Computed values

sodium octafluoroprotactinate(V) (I4/mmm, no. 139) | GW (G0W0@r2SCAN) | computed bandgap: 8.94 eV
pyrochlore yttrium dititanate (Fd-3m, no. 227), geometry optimized with r2SCAN | G0W0@r2SCAN, plus r2SCAN's shift by spin-orbit coupling | computed bandgap: 4.59 eV
ferberite (iron tungstate) (P2/c, no. 13), DFT+U geometry obtained with the r2SCAN functional | B3LYP | computed bandgap: 2.49 eV
TaCu3Se2S2 (Cmm2, no. 35) | GW (G0W0@r2SCAN) | computed bandgap: 2.80 eV
K3Li2GaF9 (P-3m1) | HSE06 | computed bandgap: 0.23 eV
Pu2PbTl3S6 (C2/m, no. 12) | HSE06 | computed bandgap: 0.98 eV
silver molybdate (Fd-3m, no. 227), geometry optimized with r2SCAN | G0W0@HSE06 | computed bandgap: 4.46 eV [expt.: optical gap = 3.38 eV (the highest of five samples, the lowest being 3.30 eV, at an unstated temperature, by diffuse reflectance, on a powder)]
pyrite-type ruthenium disulfide, geometry optimized with r2SCAN | G0W0@HSE06 | computed bandgap: 1.55 eV [expt.: band gap = 1.3 eV (single crystal, optical)]
TiPu3K4S8 (R-3m, no. 166) | r2SCAN+rVV10 | computed bandgap: 0.18 eV
Cr3Zn3O8 (R-3m, no. 166) | HSE06 | computed bandgap: 0.44 eV
AgAlO2 (Pna21) | GW (G0W0@r2SCAN) | computed bandgap: 3.16 eV [expt.: band gap = 2.83 eV]
SnCdAg2Te2Se2 (Fmm2, no. 42) | GW (G0W0@HSE06) | computed bandgap: 0.71 eV
monoclinic double perovskite FeCoLa2O6 | HSE06 | computed bandgap: 2.93 eV
rutile titanium dioxide, geometry optimized with r2SCAN | evGW0 | computed bandgap: 3.57 eV [expt.: band gap = 3.0 eV (rutile, bulk)]
kesterite copper zinc germanium sulfide (I-4, no. 82), geometry optimized with r2SCAN | G0W0@r2SCAN | computed bandgap: 1.86 eV [expt.: band gap = 2.25 eV (single crystal, spectroscopic ellipsometry at room temperature)]
ScCuBaTe2S (Cmcm, no. 63) | GW (G0W0@r2SCAN) | computed bandgap: 1.31 eV
CeOI (P4/nmm, no. 129) | HSE06 | computed bandgap: 3.27 eV
RhScTe (F-43m, no. 216) | GW (G0W0@r2SCAN) | computed bandgap: 0.78 eV
AlCoY3S7 (P63, no. 173) | HSE06 | computed bandgap: 2.49 eV
W2CuNdO8 (P-1, no. 2) | GW (G0W0@r2SCAN) (remark: 4f levels left out) | computed bandgap: 2.73 eV
Pb2UCl8 (C2/m) | HSE06 | computed bandgap: 3.20 eV
CuAlTeSe (Cc) | GW (G0W0@r2SCAN) | computed bandgap: 2.33 eV
tetragonal BTO (P4mm, no. 99), geometry optimized with r2SCAN | G0W0@r2SCAN, plus r2SCAN's shift by spin-orbit coupling | computed bandgap: 3.34 eV [expt.: band gap = 3.2 eV (tetragonal, approximate)]
Sr2AmVO6 (Fm-3m) | HSE06 | computed bandgap: 1.26 eV